Calculated properties

DFT (PBEsol) gives Li5Zn2 (R-3m, no. 166) (fixed Li5Sn2 cell) a phonon-limited basal-plane resistivity at 300 K of 29.73 micro-ohm cm, a c-axis electron-phonon resistivity at 300 K of 22.88 micro-ohm cm, a dimensionless electron–phonon coupling λ_el-ph of 0.881 and a 300 K electron mean free path of 4.150 nm.
DFT (PBEsol) predicts that B1 zinc oxide has a VRH Poisson's ratio of 0.335, a polycrystalline P-wave velocity of 6.365 km/s, a shear sound speed (polycrystalline) of 3.168 km/s and a Debye temperature from elastic wave velocities of 495.2 K. As measured, ZnO (P63mc) has a Poisson's ratio of 0.345 (isotropic average of measured elastic constants), a longitudinal speed of sound of 5.96 km/s (Voigt-Reuss-Hill average of measured elastic constants), a transverse speed of sound of 2.72 km/s and a Debye temperature of 416 K.
DFT (PBEsol) predicts that Nb2TiC3 (P-3m1, no. 164) has a ρ(300 K) of 18.2 micro-ohm cm.
DFT (PBE) gives bcc tin an atomic volume of 27.4 A^3/atom. Experiment gives Sn (I41/amd) a volume of 27.05 Å³/atom (diffraction).
DFT (PBEsol) gives calcium carbide-I (I4/mmm, no. 139) (uniaxial strain ∥ [110]: -1.5%) an atomic volume of 15.2 A^3/atom. Experiment gives unstrained CaC2 (P-1) a volume of 16.32 Å³/atom (diffraction).
DFT (PBE) gives K4I3Cl (Pm-3m, no. 221) (remark: doubtful: the cell and its end members may not have kept one structure) an E_mix (ref. KCl and KI, both Fm-3m) of 31.55 meV atom⁻¹.
DFT (PBEsol) predicts that beta-cristobalite SiO2 (I-42d) (+0.75% biaxial strain in the (001) plane) has a B_0 of 23 GPa. In the lab, unstrained SiO2 (amorphous) shows a bulk modulus of 36 GPa (293 K, vitreous silica aged at 1000 C).
DFT (PBEsol) gives sodium arsenide (P63/mmc, no. 194) (remark: doubtful: the gap is so narrow that the bands may be crossed or inverted) a computed bandgap energy of 0.13 eV.
EAM (force field) predicts that 4H-Ag (P63/mmc) (-4.5% biaxial strain in the (0001) plane) has a strain energy E_s of 51.60 meV atom⁻¹ and an avg. in-plane stress (+ = tension) of -12.04 GPa.
DFT-LDA predicts that ferroelectric sodium nitrite ((010) biaxial strain, ε = +0.5%) has an effective mass of electrons of 2.45 m0.
revPBE gives Al2AsSb (P-4m2, no. 115) an orientationally averaged effective hole mass (harmonic average) of 0.202 m0.
r2SCAN meta-GGA gives tungsten ((001) biaxial strain, ε = -2%) an electronic density of states near the Fermi level (within about 0.2 eV) of 0.406 states/eV per atom, an average v_F of 8.777 10⁵ m/s, a direction-averaged ω_p of 7.771 eV, a free-carrier plasma energy in the ab plane of 7.863 eV, a Drude plasma energy ħω_p along the c axis of 7.582 eV and an orientation-averaged ρλ product of 8.342 10⁻¹⁶ Ω m². When W (Im-3m) is measured, the product of resistivity and mean free path is 10.1 10⁻¹⁶ Ω m² (film, by Fuchs' model, Fuchs-Sondheimer fit of resistivity against thickness). When unstrained W (Im-3m) is measured, the plasma energy is 6.4 eV, the plasma energy is 6.41 eV (Drude fit by eye to infrared optical constants) and the plasma energy is 7 eV (infrared surface-wave interferometry).